formula  space group  case  expt.  functional  remark  result
C14 ZrMn2  P63/mmc, no. 194  -  -  PBEsol  -  density of states within about 0.4 eV of the Fermi level 1.316 states/eV per atom
ZrHfMo4N6  P-3m1  -3% uniaxial strain along [0001]  -  PBE  -  density of states within about 0.4 eV of the Fermi level 0.354 states/eV per atom
orthorhombic Pb3HfNb2O9  Cmmm, no. 65  cell parameters taken from Pb3HfTi2O9  -  PBE  -  density of states within about 0.4 eV of the Fermi level 0.306 states/eV per atom
NbW3S7Se  P3m1  +2% uniaxial strain along [1-100], other dimensions held  -  PBE  -  density of states within about 0.4 eV of the Fermi level 0.191 states/eV per atom
Ti3VO8  Cmmm  -  -  WC  doubtful  density of states within about 0.4 eV of the Fermi level 0.288 states/eV per atom; spin polarisation near the Fermi level 84.39 %
trigonal Al3B3N4Sb2  P3m1, no. 156  -  -  LDA  doubtful  density of states within about 0.4 eV of the Fermi level 0.171 states/eV per atom
hexagonal TaWMo2Se8  P-6m2, no. 187  (0001) biaxial strain, ε = -1.6%  -  GFN1-xTB (tight binding)  -  density of states within about 0.4 eV of the Fermi level 0.299 states/eV per atom; energy relative to the unstrained cell 5.417 meV/atom; mean in-plane stress, positive in tension -2.831 GPa
monoclinic ZrNbO4  P21, no. 4  -  -  PBE  doubtful  density of states within about 0.4 eV of the Fermi level 0.397 states/eV per atom
orthorhombic HfTaNbZrO8  Cmm2, no. 35  cell parameters taken from HfTaNbTiO8  -  BLYP  doubtful  density of states within about 0.4 eV of the Fermi level 0.495 states/eV per atom
tetragonal KScN2I2  P4/mbm, no. 127  -  -  PBEsol  -  density of states within about 0.4 eV of the Fermi level 0.387 states/eV per atom
trigonal B2NP  P3m1, no. 156  pressure: 2 GPa  -  PBE+D3(BJ)  -  density of states within about 0.4 eV of the Fermi level 0.223 states/eV per atom
Ru6MoSi6  P6/mmm  -  -  r2SCAN  -  density of states within about 0.4 eV of the Fermi level 0.621 states/eV per atom
Hf6AlSiC4  P-6m2  -  -  PBE  -  density of states within about 0.4 eV of the Fermi level 0.253 states/eV per atom
Lu2Bi2AsCl  P3m1  at 4 GPa  -  PBE+D3(BJ)  -  density of states within about 0.4 eV of the Fermi level 0.623 states/eV per atom
shandite-type Co3Sn2S2  -  ferromagnetic order  Co3Sn2S2 (rhombohedral shandite, R-3m): ordered moment 0.28 μB (single crystal, for Co, 8 K, elastic neutron scattering)  PBEsol  -  density of states within about 0.4 eV of the Fermi level 0.539 states/eV per atom; spin polarisation near the Fermi level 17.14 %; largest spin moment on one atom 0.315 μB
trigonal Nb4SSe7  P3m1, no. 156  (0001) biaxial strain, ε = -1%  -  LDA  doubtful  density of states within about 0.4 eV of the Fermi level 0.687 states/eV per atom
rhombohedral LiMg2Mn3O8  R3m, no. 160  -  -  r2SCAN  -  density of states within about 0.4 eV of the Fermi level 0.219 states/eV per atom; spin polarisation near the Fermi level -54.93 %; largest spin moment on one atom 2.543 μB
orthorhombic NaY2Zn8In  Pmm2, no. 25  under uniaxial strain of +1.6% in the [001] direction  -  LDA  -  density of states within about 0.4 eV of the Fermi level 0.475 states/eV per atom
cubic AgO2  Fd-3m, no. 227  -  -  PBE  doubtful  density of states within about 0.4 eV of the Fermi level 1.069 states/eV per atom
tetragonal molybdenum dioxide (MoO2)  P42/mnm, no. 136  cell parameters taken from MnO2  -  PBE  -  density of states within about 0.4 eV of the Fermi level 0.577 states/eV per atom
monoclinic Nb4TaVC2N4  Cm, no. 8  under uniaxial strain of -1% in the [100] direction  -  r2SCAN+rVV10  -  density of states within about 0.4 eV of the Fermi level 0.464 states/eV per atom
monoclinic InVTe4  P21/m, no. 11  ferromagnetic order  -  PBE+D3(BJ)  -  density of states within about 0.4 eV of the Fermi level 0.600 states/eV per atom; spin polarisation near the Fermi level 27.29 %; largest spin moment on one atom 1.466 μB
monoclinic Ta3Ir2Co6Al  Cm, no. 8  -  -  vdW-DF-C09  -  density of states within about 0.4 eV of the Fermi level 1.124 states/eV per atom
monoclinic PdNi5Al6  C2/m, no. 12  (010) biaxial strain, ε = +1.5%  -  PBE  -  density of states within about 0.4 eV of the Fermi level 0.416 states/eV per atom
BiNbAs2I2  Imm2  -  -  PBE  doubtful: the average over energy may be far from the value at the Fermi level itself, and can even change the other way  density of states within about 0.4 eV of the Fermi level 0.305 states/eV per atom
CoSi2  Cmce  -  -  PBE  -  density of states within about 0.4 eV of the Fermi level 0.305 states/eV per atom
orthorhombic Ta5B6  Cmmm, no. 65  -  -  PBEsol  -  density of states within about 0.4 eV of the Fermi level 0.249 states/eV per atom
CrNi2B3  Amm2  -  -  WC  -  density of states within about 0.4 eV of the Fermi level 0.530 states/eV per atom
orthorhombic Rh2Sn  Pnma, no. 62  -  -  PBE  -  density of states within about 0.4 eV of the Fermi level 0.778 states/eV per atom
orthorhombic FeAl6  Cmcm, no. 63  -  -  PBEsol  -  density of states within about 0.4 eV of the Fermi level 0.334 states/eV per atom
monoclinic Zr2TiMoS8  P2/m, no. 10  -  -  LDA  -  density of states within about 0.4 eV of the Fermi level 0.410 states/eV per atom
cubic FeCuIr4Se8  F-43m, no. 216  -  -  PBEsol  not the ground state  density of states within about 0.4 eV of the Fermi level 0.490 states/eV per atom; spin polarisation near the Fermi level -16.82 %; largest spin moment on one atom 2.941 μB